{"formula": "Mn8Fe3H22", "sg": "P-43m", "xc": "DFT-r2SCAN", "heat of formation [eV atom⁻¹]": -0.05}
{"formula": "orthorhombic CuInO₃", "sg": "Cmcm, no. 63", "case": "NSP calculation", "xc": "DFT-r2SCAN", "atomic volume [Å³ per atom]": 11.4}
{"formula": "Nb4Te3Br5", "sg": "P1", "xc": "r²SCAN+D4", "shear elastic modulus [GPa]": 15, "modulus of elasticity [GPa]": 39}
{"formula": "trigonal As₆HgK₂O₁₅", "sg": "P3, no. 143", "xc": "DFT-HSE06", "calculated E_g (direct) [eV]": 3.27}
{"formula": "tetragonal RhSn₂", "sg": "I4/mcm, no. 140", "case": "(312) surface", "xc": "DFT-r2SCAN", "γ_surf [J m-2]": 0.89}
{"formula": "hexagonal B₄Bi₂Hf₈Pb₃Tl₃", "sg": "P-6m2, no. 187", "xc": "r²SCAN+rVV10", "net spin moment [μB/atom]": 0.00}
{"formula": "LaBiO3", "sg": "R-3m", "xc": "r²SCAN+U", "mass density [g cm⁻³]": 7.19, "energy relative to competing phases [meV per atom]": 49}
{"formula": "Sr4Ti5O14", "sg": "C2/m", "case": "(100) surface", "xc": "r²SCAN+U", "γ_surf [J m-2]": 1.02}
{"formula": "tetragonal ordered Mg₀.₂₅Zn₀.₇₅O", "sg": "P-4m2, no. 115", "xc": "DFT-HSE06", "calculated E_g (direct) [eV]": 2.93, "mass density [g cm⁻³]": 4.96, "energy relative to competing phases [meV per atom]": 36, "lab value": "Mg0.25Zn0.75O (alloy, wurtzite, P63mc): band gap = 3.8 eV (film, 300 K, optical absorption)"}
{"formula": "In8Ge6BPO28", "sg": "Cm", "case": "(11-1) surface", "xc": "DFT-r2SCAN", "γ_surf [J m-2]": 1.20}
{"formula": "monoclinic Mo₂Nb₂O₁₁", "sg": "C2/m, no. 12", "xc": "DFT-HSE06", "calculated energy gap [eV]": 3.16}
{"formula": "tetragonal IrMo₂O₆", "sg": "P4₂/mnm, no. 136", "xc": "DFT-r2SCAN", "net spin moment [μB/atom]": 0.11}
{"formula": "tetragonal O₄SSn", "sg": "I4₁/amd, no. 141", "xc": "DFT-HSE06", "net spin moment [μB/atom]": 0.00}
{"formula": "monoclinic HgO₃Ti", "sg": "C2/m, no. 12", "xc": "DFT-HSE06", "calculated E_g (direct) [eV]": 3.65, "calculated band gap including spin-orbit coupling [eV]": 3.28}
{"formula": "tetragonal Hf₂Ni", "sg": "I4/mcm, no. 140", "case": "(310) surface, NSP calculation", "xc": "DFT-r2SCAN", "workfunction [eV]": 3.76}
{"formula": "NaNi2CoO6", "sg": "P2/m", "xc": "r²SCAN+U+rVV10", "mass density [g cm⁻³]": 4.49, "energy relative to competing phases [meV per atom]": 43}
{"formula": "orthorhombic AlHgPSe", "sg": "Pca2₁, no. 29", "xc": "DFT-HSE06", "calculated energy gap [eV]": 2.08}
{"formula": "tetragonal BaGe₂Rh₂", "sg": "I4/mmm, no. 139", "xc": "DFT-r2SCAN", "bulk modulus B_0 [GPa]": 71}
{"formula": "rhombohedral Co₃NiSi₄", "sg": "R3, no. 146", "xc": "DFT-r2SCAN", "bulk modulus B_0 [GPa]": 238}
{"formula": "Na2Ni3O7", "sg": "P-1", "xc": "r²SCAN+U", "heat of formation [eV atom⁻¹]": -1.08}
{"formula": "tetragonal Cu₃Te₄V", "sg": "P-42m, no. 111", "xc": "r²SCAN+rVV10", "shear elastic modulus [GPa]": 16, "modulus of elasticity [GPa]": 40}
{"formula": "Mg3NF3", "sg": "Pm-3m", "xc": "DFT-r2SCAN", "mass density [g cm⁻³]": 3.24, "energy relative to competing phases [meV per atom]": -15, "cohesive energy per atom [eV atom⁻¹]": 4.61, "lab value": "density = 3.18 g/cm³ (cubic, X-ray density, powder X-ray diffraction)"}
{"formula": "cubic Ca₂N", "sg": "Pa-3, no. 205", "xc": "r²SCAN+rVV10", "site magnetic moment (max.) [Bohr magnetons]": 0.05, "magnetization [T]": 0.00, "E(lowest non-FM order) − E(FM) [meV per magnetic atom]": -12.1}
{"formula": "Ba2SF2", "sg": "P-3m1", "xc": "DFT-r2SCAN", "net spin moment [μB/atom]": 0.00}